Simulation summary

## Ti3Fe2Pd (space group P4/mmm), +3% biaxial strain in the (001) plane, other dimensions held
PBEsol results
density of states within about 0.2 eV of the Fermi energy: 0.832 states/eV per atom
strain-induced change in total energy: 28.61 meV/atom
⟨σ_∥⟩ (tension positive): 10.96 GPa

## TbPdAl5 (space group P4/mmm)
PBEsol results
density of states within about 0.2 eV of the Fermi energy: 1.262 states/eV per atom
degree of spin polarisation around E_F: -78.64 %
Hill shear modulus: 65.63 GPa
VRH-averaged elastic modulus E: 160.0 GPa
elastic constant C11: 200.2 GPa
elastic constant C12: 26.07 GPa

## SrCaPd₂Sn₄Si₂ (space group No. 5), keeping the SrCaPd₂Ga₄Si₂ lattice
r2SCAN-L results
density of states within about 0.2 eV of the Fermi energy: 0.383 states/eV per atom

## isoferroplatinum (FePt₃)
SCAN results
remark: not the ground state
density of states within about 0.2 eV of the Fermi energy: 0.811 states/eV per atom
⟨v_F⟩: 4.171 10⁵ m/s
degree of spin polarisation around E_F: -18.85 %
largest local magnetic moment (spin contribution): 3.548 μB
experimental value: ordered moment 3.3 μB (for Fe, neutron diffraction)

## Rh₅Al₃ (space group No. 65)
SCAN+rVV10 results
density of states within about 0.2 eV of the Fermi energy: 0.512 states/eV per atom

## B2 AgSc (space group Pm-3m)
r2SCAN results
density of states within about 0.2 eV of the Fermi energy: 0.709 states/eV per atom
⟨v_F⟩: 5.266 10⁵ m/s

## Sr₂Cu₂SiGe₅ (space group No. 38), keeping the Sr₂Pd₂SiGe₅ lattice
BLYP results
density of states within about 0.2 eV of the Fermi energy: 0.238 states/eV per atom

## TaCo₆Cu (space group No. 123), uniaxial strain ∥ [001]: +3%, transverse dimensions constant
PBEsol results
density of states within about 0.2 eV of the Fermi energy: 1.086 states/eV per atom
degree of spin polarisation around E_F: -84.96 %
largest local magnetic moment (spin contribution): 1.703 μB
uniaxial normal stress (compression negative): 9.083 GPa

## IrPt (space group I41/amd)
PBEsol results
density of states within about 0.2 eV of the Fermi energy: 1.158 states/eV per atom
⟨v_F⟩: 4.448 10⁵ m/s
Hill shear modulus: 154.3 GPa
VRH-averaged elastic modulus E: 402.1 GPa
elastic constant C11: 502.9 GPa
elastic constant C12: 261.5 GPa

## FeZnPb₂O₆ (space group No. 146), -1.5% axial strain in the [0001] direction
PBEsol results
density of states within about 0.2 eV of the Fermi energy: 0.229 states/eV per atom
degree of spin polarisation around E_F: -60.54 %
largest local magnetic moment (spin contribution): 3.654 μB
strain-induced change in total energy: 1.200 meV/atom
uniaxial normal stress (compression negative): -1.790 GPa

## TiNbAs (space group No. 129)
AM05 results
density of states within about 0.2 eV of the Fermi energy: 0.704 states/eV per atom

## ZrTlAl2 (space group P4/mmm)
LDA results
density of states within about 0.2 eV of the Fermi energy: 0.536 states/eV per atom
Hill shear modulus: 31.64 GPa
VRH-averaged elastic modulus E: 85.67 GPa
elastic constant C11: 128.4 GPa
elastic constant C12: 111.5 GPa
elastic constant C13: 63.75 GPa

## Ag₅Ge (space group No. 38)
rMS-RPBEl results
density of states within about 0.2 eV of the Fermi energy: 0.307 states/eV per atom

## TiMoTaC3 (space group P3m1), -2% uniaxial strain along [0001]
PBEsol results
density of states within about 0.2 eV of the Fermi energy: 0.391 states/eV per atom
strain-induced change in total energy: 5.654 meV/atom
uniaxial normal stress (compression negative): -8.654 GPa

## Nb₂VMo (space group No. 123)
WC results
density of states within about 0.2 eV of the Fermi energy: 1.167 states/eV per atom
⟨v_F⟩: 4.675 10⁵ m/s

## WRu₂Pt (space group No. 38)
HSE06 results
density of states within about 0.2 eV of the Fermi energy: 0.441 states/eV per atom

## In₃AlP₄ (space group No. 166)
r2SCAN+D4 results
remark: doubtful
density of states within about 0.2 eV of the Fermi energy: 0.441 states/eV per atom

## TaNb₃Mo₃Al (space group No. 146)
r2SCAN results
density of states within about 0.2 eV of the Fermi energy: 0.579 states/eV per atom

## Ni7Cu2 (space group P-62m)
BLYP results
density of states within about 0.2 eV of the Fermi energy: 1.570 states/eV per atom
degree of spin polarisation around E_F: -76.75 %
largest local magnetic moment (spin contribution): 0.666 μB

## KHf₂Cl₆ (space group No. 162)
PBEsol results
density of states within about 0.2 eV of the Fermi energy: 0.839 states/eV per atom

## RhCu5 (space group Cmmm)
r2SCAN results
density of states within about 0.2 eV of the Fermi energy: 0.460 states/eV per atom
Hill shear modulus: 52.89 GPa
VRH-averaged elastic modulus E: 144.4 GPa
ν (Hill average): 0.365
longitudinal wave speed c_L in a polycrystal: 5.048 km/s
aggregate shear-wave velocity V_S: 2.326 km/s

## Hf₂TiTe₆ (space group No. 12)
r2SCAN+D3(BJ) results
density of states within about 0.2 eV of the Fermi energy: 0.262 states/eV per atom

## CrFe₅Pd₂ (space group No. 139), keeping the CrFe₅Cu₂ lattice
PBEsol results
remark: doubtful
density of states within about 0.2 eV of the Fermi energy: 0.858 states/eV per atom
degree of spin polarisation around E_F: -7.85 %
largest local magnetic moment (spin contribution): 1.697 μB
magnetocrystalline anisotropy per atom (positive favours an easy axis over an easy plane): 0.080 meV/atom
magnetocrystalline anisotropy energy per unit volume (positive values favor an easy axis): 1.175 MJ/m³
element-resolved orbital moment for the most magnetic element: 0.037 μB

## BaCu₂Si (space group No. 194)
PBEsol+D3(BJ) results
density of states within about 0.2 eV of the Fermi energy: 0.404 states/eV per atom